{"formula": "GaAlN2", "sg": "Pmn21", "xc": "SevenNet-l3i5 (machine-learned potential)", "volume [Å³/atom]": 11.2}
{"formula": "rock salt zirconium monocarbide", "case": "under 15 GPa pressure", "xc": "PBE", "volume [Å³/atom]": 12.2, "experiment": "ZrC (Fm-3m) at ambient pressure: volume = 12.98 Å³/atom (298 K, diffraction)"}
{"formula": "vacancy-ordered double perovskite cesium tin(IV) chloride", "sg": "Fm3̄m", "xc": "GW (G0W0@PBEsol)", "calculated smallest direct gap [eV]": 5.227, "experiment": "optical gap = 4.53 eV (powder, diffuse reflectance)"}
{"formula": "Mn₂Fe₃Co₃", "sg": "Pmm2", "xc": "PBEsol", "remark": "doubtful", "density of states within about 0.2 eV of the Fermi level [states/eV per atom]": 1.233, "spin polarisation near the Fermi level [%]": 19.78, "largest spin moment on one atom [μB]": 1.474}
{"formula": "In2GaTlSb4", "sg": "Pm", "xc": "TPSS", "calculated band gap [eV]": 0.00}
{"formula": "TiSnGe₂O₈", "sg": "Cmmm", "xc": "PBE", "remark": "doubtful: it includes the strain energy of another functional's geometry", "formation energy [eV/atom]": -1.91}
{"formula": "TiSiC2", "sg": "R3m", "xc": "PBE", "calculated band gap [eV]": 1.29}
{"formula": "Li6SbPTe8", "sg": "Amm2", "xc": "HSE06", "calculated smallest direct gap [eV]": 0.384}
{"formula": "FeIr₃", "sg": "Pm3̄m", "xc": "PET-OMat-S (machine-learned potential)", "remark": "not the ground state", "bulk modulus [GPa]": 149}
{"formula": "wurtzite aluminum antimonide", "xc": "RPBE", "shear modulus (Hill average) [GPa]": 29.72, "Young's modulus (Hill average) [GPa]": 73.82, "elastic constant C11 [GPa]": 90.66, "elastic constant C12 [GPa]": 29.88, "elastic constant C13 [GPa]": 20.98, "experiment": "AlSb (F-43m): shear modulus = 32.5 GPa (isotropic average); AlSb (zincblende, F-43m): Young's modulus = 79.4 GPa (isotropic polycrystal average)"}
{"formula": "YLuO₃", "sg": "P3m1", "case": "(0001) plane strained biaxially by +3%", "xc": "PBE", "mean electron effective mass [m_e]": 0.41}
{"formula": "LiMn2Te4", "sg": "Fd-3m", "xc": "rSCAN", "density of states within about 0.4 eV of the Fermi level [states/eV per atom]": 0.371, "spin polarisation near the Fermi level [%]": 89.66, "largest spin moment on one atom [μB]": 3.743}
{"formula": "K₂CdZnAs₂", "sg": "P6̄m2", "xc": "PET-OMat-S (machine-learned potential)", "shear modulus (Hill average) [GPa]": 18.10, "Young's modulus (Hill average) [GPa]": 44.44, "elastic constant C11 [GPa]": 80.36, "elastic constant C12 [GPa]": 29.56, "elastic constant C13 [GPa]": 5.98, "elastic constant C33 [GPa]": 33.61}
{"formula": "TiSn₃S₂Se₆", "sg": "P3m1", "case": "under 4.5 GPa pressure", "xc": "PBE0", "calculated smallest direct gap [eV]": 1.359}
{"formula": "MgZnO2", "sg": "P4/mmm", "xc": "PBE", "lattice constant a [Å]": 3.040, "lattice constant c [Å]": 4.290, "density [g/cm³]": 5.096, "mean distance to the nearest neighbour [Å]": 2.145, "shortest distance from Zn to another atom [Å]": 2.145}
{"formula": "gallium(II) selenide (GaSe)", "case": "atomically thin sheet, +1% uniaxial strain along the shortest lattice vector", "xc": "r²SCAN", "hole mass (harmonic mean over directions) [m_e]": 2.699, "energy relative to the unstrained cell [meV/atom]": 0.647, "uniaxial stress, positive in tension [N/m]": 0.748}
{"formula": "germanium diselenide (GeSe₂)", "case": "atomically thin sheet, in the HfSe₂ lattice", "xc": "HSE06", "calculated smallest direct gap [eV]": 1.126}
{"formula": "Ca₂ZrMnBi₄", "sg": "P4̄m2", "xc": "r²SCAN", "density of states within about 0.2 eV of the Fermi level [states/eV per atom]": 0.434, "spin polarisation near the Fermi level [%]": -57.95, "largest spin moment on one atom [μB]": 3.891}
{"formula": "CsCl-type TiCo", "case": "-2.25% [111] uniaxial strain, lateral dimensions fixed", "xc": "LDA (VWN)", "net magnetic moment [μB/atom]": 0.00}
{"formula": "α-GeTe", "sg": "R3m", "case": "-1.5% biaxial strain in the (0001) plane", "xc": "PET-OMat-S (machine-learned potential)", "energy relative to the unstrained cell [meV/atom]": 2.465, "mean in-plane stress, positive in tension [GPa]": -0.926}
{"formula": "MnFeCo₆", "sg": "Fm3̄m", "xc": "PW91", "net magnetic moment [μB/atom]": 1.62}
{"formula": "NiTaSe₂Te₂", "sg": "P6̄m2", "xc": "rVV10", "formation energy [eV/atom]": -0.38}
{"formula": "Pb₂Sn₂I₇Br", "case": "atomically thin sheet", "xc": "PBEsol", "remark": "doubtful", "ionization energy [eV]": 6.03}
{"formula": "GdCu", "sg": "Pm-3m", "xc": "PET-OMat-S (machine-learned potential)", "remark": "without LO-TO splitting", "highest zone-center phonon frequency [cm-1]": 119}
{"formula": "Ta2NbN3", "sg": "P-6", "case": "+0.5% biaxial strain in the (0001) plane", "xc": "PBEsol", "lattice constant a [Å]": 5.213, "lattice constant c [Å]": 2.890, "density [g/cm³]": 12.13, "mean distance to the nearest neighbour [Å]": 2.080, "shortest distance from Ta to its first shell of neighbours [Å]": 2.040, "longest distance from Ta to its first shell of neighbours [Å]": 2.154}
{"formula": "GaAuS3", "sg": "C2/c", "xc": "PBE", "volume [Å³/atom]": 21.1}
{"formula": "ScB₇N₈", "sg": "Cm", "case": "+1% [010] uniaxial strain", "xc": "SevenNet-0+D3(BJ) (machine-learned potential)", "energy relative to the unstrained cell [meV/atom]": 1.611, "uniaxial stress, positive in tension [GPa]": 5.533}
{"formula": "PdAu4Cu3Sn4", "sg": "C2/m", "case": "at 6 GPa", "xc": "r²SCAN", "density of states within about 0.4 eV of the Fermi level [states/eV per atom]": 0.295}
{"formula": "In₃GaN₃As", "sg": "Pm", "case": "-3.6% [100] uniaxial strain", "xc": "GFN1-xTB (tight binding)", "volume [Å³/atom]": 17.8}
{"formula": "Cs2NaBiBr6", "sg": "Fm-3m", "xc": "PBEsol", "lowest optical phonon at the zone centre (negative if imaginary) [cm⁻¹]": -25.71, "mean electronic relative permittivity": 3.581, "long-wavelength refractive index (mean over directions)": 1.892, "birefringence (extraordinary less ordinary index)": 0.000}
{"formula": "PtSn₄", "sg": "Ccce", "case": "(001) plane strained biaxially by +1%", "xc": "revPBE", "density of states within about 0.2 eV of the Fermi level [states/eV per atom]": 0.394, "energy relative to the unstrained cell [meV/atom]": 1.436, "mean in-plane stress, positive in tension [GPa]": 0.955}
{"formula": "siderite (ferrous carbonate)", "xc": "PBE", "density of states within about 0.2 eV of the Fermi level [states/eV per atom]": 0.865, "spin polarisation near the Fermi level [%]": -100, "largest spin moment on one atom [μB]": 3.396, "experiment": "ordered moment = 5 μB (calcite type, for Fe, neutron diffraction)"}